## tetragonal MgAl2SiN4 (I-42m, #121)
AFQMC on cohesion (against r2SCAN) results
AFQMC correction to the cohesive energy: 0.01 eV per atom

## CaPtGe (P213)
DFT-r2SCAN results
calculated energy gap: 0.00 eV

## monoclinic K3AlO3 (C2/m, #12), (22-1) facet
DFT-r2SCAN results
E_surf: 0.50 J/m²

## two-layer pseudowollastonite (monocalcium silicate)
DFT-HSE06 results
calculated smallest valence-to-conduction band separation at the same k-point: 6.58 eV

## Y2Co2Al (Immm)
DFT-r2SCAN results
formation energy from the elements: -0.27 eV per atom

## half-Heusler MnPtSn (F-43m), (110) surface
DFT-r2SCAN results
E_surf: 1.18 J/m²

## orthorhombic Al5Sb3Te3 (Pmm2, #25)
derived from r2SCAN and from the RPA on the volume (on r2SCAN's orbitals) results
RPA-induced shrinkage: 1.4 %

## pyrochlore Y2V2O7
DFT-r2SCAN results
largest local moment: 0.84 μ_B
volume magnetization μ0M: 0.19 T
absolute spin polarisation at the Fermi level: 100 %
ferromagnetic stabilization energy relative to the lowest competing magnetic order: 9 meV per magnetic atom

## rhombohedral Tl2BaO2 (R-3m, #166)
AFQMC on cohesion (with the RPA's size correction) results
AFQMC cohesive energy: 3.88 eV per atom
ratio of the correlation contribution to the total cohesive energy: 51.9 %

## cubic MnCu7 (Fm-3m, #225)
DFT-r2SCAN results
largest local moment: 3.89 μ_B
volume magnetization μ0M: 0.00 T
absolute spin polarisation at the Fermi level: 0.00 %
ferromagnetic stabilization energy relative to the lowest competing magnetic order: -39 meV per magnetic atom

## cubic BaMoO3
DFT-r2SCAN results
shear elastic modulus: 96 GPa
modulus of elasticity: 245 GPa
measured: shear modulus = 94 GPa (cubic perovskite)

## monoclinic CoTeO4 (P21/c, #14)
DFT-r2SCAN results
calculated energy gap: 0.38 eV
measured: band gap = 2.42 eV (dirutile-type monoclinic, optical absorption spectroscopy)

## orthorhombic Ba2Cu3O5 (Cmmm, #65)
DFT-r2SCAN results
shear elastic modulus: 50 GPa
modulus of elasticity: 130 GPa

## monoclinic Zn3Te2S (Cc, #9), (010) facet
r2SCAN+rVV10 results
E_surf: 0.48 J/m²

## rhombohedral Li2Mg3Si2 (R3m, #160)
LAK results
volumetric mass density: 1.88 g/cc
E_hull (compound itself excluded from the hull): 12 meV/atom

## La3GaI3 (I4132)
r2SCAN+rVV10 results
net magnetization: 0.00 μB/atom